Calculated properties

HSE03 predicts that a 2D form of CaMg₂I₆ (C2/m, no. 12) (2L) has a calculated band gap of 4.40 eV. rSCAN gives chromium thiobromide (CrSBr) (Pmmn, no. 59) a largest on-site spin moment of 3.045 μ_B. Measurements on it find an ordered moment of 3.09 μB (orthorhombic FeOCl-type, for Cr, 1.8 K, neutron powder diffraction). PBEsol gives WMoGeSi₃(010) (Amm2, no. 38) (thickness t = 6.8 Å) a WF of 4.37 eV. PET-OMat-S (machine-learned potential) gives Si incorporated on the Al sublattice (SiAl) in aluminium arsenide (AlAs) (1 in every 16 substituted) an energy of substitution of 1.27 eV. PBE gives a neutral missing C atom (VC) in Ti₂CN (P4/mmm, no. 123) (periodic cell with 32 atoms) an average outward displacement of the defect's nearest neighbors of 0.091 Å and a maximum displacement of a host atom from its unrelaxed position of 0.097 Å. HSE06 predicts that marcasite-type iron diselenide (remark: doubtful) has a calculated minimum direct band gap of 2.101 eV. PBE gives CsCl-type cobalt monoaluminide a density of states N(E) averaged over approximately EF ± 0.2 eV of 0.440 states/eV per atom and a Fermi velocity averaged over the Fermi surface of 3.130 10⁵ m/s. rev-vdW-DF2 predicts that W₂SeTe₃ (P3m1, no. 156) has an a of 3.476 Å and a c of 13.86 Å. PBEsol predicts that B2 potassium bromide has an ε(0) of 8.3. When KBr (Fm-3m) is measured, the static permittivity is 4.88 (300 K). r2SCAN gives Ge₃C(112̄0) (R3m, no. 160) (thickness t = 3.7 Å) (remark: doubtful: it includes the strain energy of another functional's geometry) a specific surface energy of 0.54 J/m^2. CHGNet 0.3.0 (machine-learned potential) gives the (010) surface of WMo (Imma) (4.4 Å film) a specific surface energy of 2.03 J/m^2. PBEsol predicts that Cr substituting for Mn in MnNi2Al (Fm-3m) (25% Cr) (remark: doubtful: the k-mesh, or the interpolation on it, may be too coarse) has an a of 5.710 Å, an average distance from the dopant site to its 8 nearest neighbors of 2.473 Å and a change in average atomic volume of -0.076 %. r2SCAN+rVV10 gives a sheet of SnSSe (P3m1) (3 layers) a calculated minimum direct band gap of 1.362 eV. r2SCAN+D3(BJ)-ATM gives InGa₃AlBP₆ (P1, no. 1) a mean high-frequency relative permittivity of 9.491 and a long-wavelength refractive index n∞ averaged over polarisation directions of 3.081. r2SCAN predicts that a neutral Hf vacancy in ε-HfH2 (I4/mmm) (48-atom cell) has a density of states N(E) averaged over approximately EF ± 0.4 eV of 0.193 states/eV per atom. MACE-MPA-0+D3(BJ) (machine-learned potential) predicts that InGaSSe (R3m, no. 160) has an incompressibility of 33 GPa.